First-principles data

Q: What does GGA-PBEsol give for C15 Zn2Zr (space group Fd-3m)?
A: The atomic volume is 16.1 Å³/atom.
In experiments on it, the volume is 16.86 Å³/atom (diffraction).

Q: What does Stillinger-Weber (force field) give for ordered Hg0.5Zn0.5Se (space group P3m1) (at 3 GPa)?
A: The atomic volume is 24.1 Å³/atom.

Q: What does GGA-PBEsol give for BaAl2 (space group Fd-3m)?
A: The atomic volume is 24.6 Å³/atom.

Q: What does GGA-PBEsol give for Cu2CdSnO4 (space group P-3m1) (at 16 GPa)?
A: The atomic volume is 12.7 Å³/atom.

Task: estimate the GGA-PBEsol result for beta-Ge3N4 (space group P6_3/m).
Answer: atomic volume 12.4 Å³/atom

Task: estimate the SevenNet-l3i5 (machine-learned potential) result for intermetallic Na2PtZn (space group P4/mmm).
Answer: atomic volume 19.9 Å³/atom

Q: What does GFN1-xTB (tight binding) give for ordered In0.5Ga0.5N (space group P3m1) (biaxial ε∥ = -1%, (0001) plane)?
A: The atomic volume is 14.8 Å³/atom.

Q: What does r²SCAN give for ordered Zr0.5Hf0.5O2 (space group P2_1/m) (at 6 GPa)?
A: The atomic volume is 10.8 Å³/atom.

Q: What does r²SCAN give for Ga3Al2P5 (space group R3m)?
A: The atomic volume is 20.4 Å³/atom.

Task: estimate the PET-OMAD-S (machine-learned potential) result for ZrWGe2Si2 (space group Amm2).
Answer: atomic volume 15.4 Å³/atom

Task: estimate the GGA-PBE result for ordered TiGa0.5Al0.5 (space group Cmmm) (+0.75% [010] uniaxial strain).
Answer: atomic volume 16.1 Å³/atom

Task: estimate the PET-OMAD-S (machine-learned potential) result for rutile SnO2 (space group P42/mnm).
Answer: atomic volume 12.2 Å³/atom
Experiment gives SnO2 (P42/mnm) a volume of 11.91 Å³/atom (diffraction).

Task: estimate the MACE-MPA-0 (machine-learned potential) result for Mn3TeO6 (space group R-3) (+1% biaxial strain in the (0001) plane) (remark: not the ground state).
Answer: atomic volume 12.9 Å³/atom
Experiment gives unstrained Mn3TeO6 (R-3) a volume of 12.11 Å³/atom (293 K, diffraction).

Q: What does MACE-MPA-0 (machine-learned potential) give for Pb5C4Ge (space group R3m)?
A: The atomic volume is 21.0 Å³/atom.

Q: What does optB88-vdW give for GaSn (space group I-4m2)?
A: The atomic volume is 25.0 Å³/atom.

Q: What does PBE+D3(BJ) give for the tin zinc oxide SnZnO2 (space group P4mm)?
A: The atomic volume is 16.8 Å³/atom.